Simulation summary

r2SCAN+rVV10 run on YGaSi2 (#123) finished: V/N = 18.2 Å³/atom
SevenNet-l3i5 (machine-learned potential) run on Cu2ZnSnS4 (CZTS) (#82), uniaxially strained by +2% along [001] finished: V/N = 20.5 Å³/atom [observed: unstrained Cu2ZnSnS4 (I-4): volume 20.02 Å³/atom (293 K, diffraction)]
GGA-PBEsol run on LaHf2Zn (P4/mmm) finished: V/N = 21.7 Å³/atom
r2SCAN+rVV10 run on MgScCuTe3 (P21/m) finished: V/N = 25.2 Å³/atom
LDA run on Ti2NiGa (P4/mmm) finished: V/N = 13.5 Å³/atom
GGA-PBEsol run on K2HfH6 (#189) finished: V/N = 12.2 Å³/atom
HSE run on LaTi2SnC (P4/mmm) finished: V/N = 20.3 Å³/atom
GGA-PBEsol run on Nb3WO8 (Pm-3m), +0.8% uniaxial strain along [111] finished: V/N = 10.0 Å³/atom
r2SCAN+D3(BJ) run on Nb2Se3Te (#187) finished: V/N = 23.4 Å³/atom
r2SCAN+rVV10 run on YScO3 (yttrium scandate) (#11) finished: V/N = 12.5 Å³/atom
r²SCAN run on Zr3TaV4Ge4 (#107) finished: V/N = 16.4 Å³/atom
LDA run on TiRhNiCu (Pmmm) finished: V/N = 12.1 Å³/atom